Computed values

Within PBEsol+D3(BJ), cubic ZnS (-0.75% (110) biaxial strain) is found to have an E(ε) − E(0) of 1.133 meV per atom and an average in-plane normal stress (+ tensile, − compressive) of -1.200 GPa. In the lab, unstrained SiO2 (P42/mnm) shows a volume of 7.75 Å³/atom (diffraction). Within GGA-PBEsol, stishovite (SiO2) (P42/mnm) (-3% uniaxial strain along [100]) is found to have a cell volume per atom of 8 Å^3/atom. Pb2Si6C7Ge (P3m1) was studied in rev-vdW-DF2, where its unit-cell edge length a equals 3.219 Å, its unit cell dimension c equals 24.72 Å, its theoretical density equals 5.538 g cm⁻³, its mean nearest-neighbour (NN) spacing equals 1.986 Å, its shortest bond length from C to its first coordination sphere equals 1.845 Å and its longest C–neighbour distance in the first coordination sphere equals 2.333 Å. Pb3PtS8 (R-3m, No. 166) was studied in GLLB-SC, where its average electron effective mass equals 0.65 m_e. ordered GaP0.25As0.5Sb0.25 (Amm2, No. 38) (+2% [010] uniaxial strain) was studied in PET-MAD-S 1.6 (machine-learned potential), where its cell volume per atom equals 24 Å^3/atom. HfSiO4 (Cmmm, No. 65) (shear strain of +1.5% between the [010] and [100] directions) was studied in GGA-PBE, where its computed direct band gap equals 1.946 eV. Within MACE-MPA-0 (machine-learned potential), TaNb2C3 (Cmmm) is found to have a lowest ω_opt(Γ) (< 0 if imaginary) of 113.9 cm⁻¹. CuTl5Se8 (P-42m, No. 111) was studied in GGA-PBE, where its cell volume per atom equals 31 Å^3/atom. Within LDA, Pb2ZrSnO6 (P4/mmm) (at 16 GPa) is found to have a cell volume per atom of 13 Å^3/atom. AgAl3 (Pm-3m) was studied in LDA, where its electronic density of states near the Fermi level (within about 0.2 eV) equals 0.338 states/eV per atom and its average Fermi velocity equals 12.93 10⁵ m/s. Within WC, an ultrathin sheet of ZrS2 (uniaxial strain εxx = +0.75%, x ∥ shortest lattice vector) is found to have an ionization potential (IP) of 6.4 eV. Within GGA-PBE, CoPtAl5 (Cm, No. 8) is found to have a cell volume per atom of 15 Å^3/atom. Within GGA-PBEsol, an ultrathin sheet of CdSeMoO6 (ε_biax = +1.5% in plane) (remark: doubtful) is found to have an average electron effective mass of 2.88 m_e. Within revTPSS, ordered Cd0.5Zn0.5Te (P-4m2, No. 115) is found to have a reciprocal of the direction-averaged inverse hole effective mass of 0.193 m_e. ZrC (Fm-3m, No. 225) (constrained to the NbC lattice) was studied in WC, where its electronic density of states near the Fermi level (within about 0.2 eV) equals 0.134 states/eV per atom. Within PET-OMAD-S (machine-learned potential), Mg2PtCd (P63/mmc, No. 194) is found to have an incompressibility of 80 GPa. Within r²SCAN, ordered ZnSe0.75Te0.25 (P3m1, No. 156) is found to have a theoretical density of 5.375 g cm⁻³, a mean nearest-neighbour (NN) spacing of 2.475 Å, a unit-cell edge length a of 4.082 Å, a unit cell dimension c of 13.40 Å and an average distance from the Zn site to its 4 nearest neighbors of 2.506 Å. Within PBE+U, Tl2MnSiO5 (P4/nmm) is found to have a cell volume per atom of 15 Å^3/atom. Within GGA-PBEsol, ordered Sn0.25Si0.75O2 (C2/m, No. 12) (+2% (010) biaxial strain) (remark: without LO-TO splitting) is found to have a highest-frequency Γ mode without LO–TO splitting of 834 cm⁻¹. Within GLLB-SC, an ultrathin sheet of In3Al2GaSe4Te2 is found to have a reciprocal of the direction-averaged inverse hole effective mass of 0.292 m_e. Within GGA-PBEsol, TiAl3O6 (R3, No. 146) is found to have a theoretical density of 4.120 g cm⁻³, a mean nearest-neighbour (NN) spacing of 1.880 Å, a unit-cell edge length a of 4.872 Å, a unit cell dimension c of 13.22 Å and an average distance from the Ti site to its 6 nearest neighbors of 2.040 Å. CsCl-type LiPb was studied in GGA-PBEsol (remark: doubtful: the k-mesh, or the interpolation on it, may be too coarse), where its electronic density of states near the Fermi level (within about 0.4 eV) equals 0.390 states/eV per atom. In the lab, EuOs4Sb12 (Im-3) shows a saturation moment per atom of 0.353 μB (filled skutterudite, single crystal, printed per Eu). filled skutterudite EuOs4Sb12 was studied in r²SCAN, where its net magnetization equals 0.3 Bohr magnetons per atom. Within GGA-PBE, CsScHf2O6 (P4/mmm, No. 123) is found to have a cell volume per atom of 14 Å^3/atom. Within GGA-PBE, CuSnP2 (I-42d, No. 122) (remark: without LO-TO splitting) is found to have a highest-frequency Γ mode without LO–TO splitting of 317 cm⁻¹. ordered In0.5Ga0.5N (P4/mmm, No. 123) (under 10 GPa pressure) was studied in GGA-PBEsol (remark: doubtful), where its electronic density of states near the Fermi level (within about 0.2 eV) equals 0.086 states/eV per atom. Au3CuSn4 (P-3m1, No. 164) (+0.8% [1-100] uniaxial strain) was studied in GGA-PBEsol, where its cell volume per atom equals 21 Å^3/atom. InAl5N5Sb (P3m1, No. 156) was studied in MACE-MPA-0 (machine-learned potential), where its cell volume per atom equals 14 Å^3/atom. ordered Hf0.25Zr0.5Ti0.25O2 (Pmm2, No. 25) was studied in SCAN (remark: doubtful: it includes the strain energy of another functional's geometry), where its formation energy from the elements equals -3.7 eV atom⁻¹. hexagonal VB2 was studied in r²SCAN, where its electronic density of states near the Fermi level (within about 0.2 eV) equals 0.379 states/eV per atom and its average Fermi velocity equals 5.138 10⁵ m/s. Within SevenNet-l3i5 (machine-learned potential), ZrTi6N7 (C2/m, No. 12) (under biaxial strain of +1.5% in the (001) plane, other dimensions fixed) is found to have an E(ε) − E(0) of 8.815 meV per atom and an average in-plane normal stress (+ tensile, − compressive) of 9.161 GPa. Ni2Cu3 (C2/m, No. 12) (-4.5% (001) biaxial strain) was studied in LDA (remark: doubtful: the average over energy may be far from the value at the Fermi level itself, and can even change the other way), where its electronic density of states near the Fermi level (within about 0.2 eV) equals 0.721 states/eV per atom.